Simulation summary

Formula, Space group, System, Theory, Result, experiment
Pb4SSe2Te, P4/mmm, -, DFT-LDA, elastic constant C44 16.13 GPa; Poisson's ratio (Hill average) 0.276; longitudinal speed of sound in a polycrystal 3.463 km/s; transverse speed of sound in a polycrystal 1.926 km/s; elastic Debye temperature 208.6 K, -
C4H10N2O4, P2_12_12_1, -1.5% equibiaxial strain in (001), HSE06+D3, volume 8 Å³ per atom, unstrained C4H10N2O4 (P212121): volume 8.11 Å³/atom (diffraction)
C2HgN2Se2, P21/c, -3% uniaxial strain along [010], HSE06+D3, longest distance from Se to its first shell of neighbours 1.820 Å; mean transverse strain 0.799 %, -
beta-MnNi, -, -, DFT-LDA, volume 11 Å³ per atom, volume 13.23 Å³/atom (diffraction)